Simulation summary

We ran MS0 on C6H12 (space group P21/c) (at 2 GPa) and found that its calculated direct gap E_g,dir is 7.928 eV.
We ran HSE on ordered Sn0.5Si0.5O2 (space group P312, #149) and found that its calculated direct gap E_g,dir is 3.837 eV.
When C26H16 (space group P-1, #2) (at 0.5 GPa) is calculated with SCC-DFTB+LJ (tight binding), the calculated direct gap E_g,dir is 0.569 eV. Measurements on C26H16 (P-1) at ambient pressure find an optical gap of 1.4 eV (lowest singlet exciton).
When KAgPtF6 (space group P312, #149) (+2% biaxial strain in the (0001) plane, other dimensions held) is calculated with GLLB-SC, the calculated direct gap E_g,dir is 4.136 eV.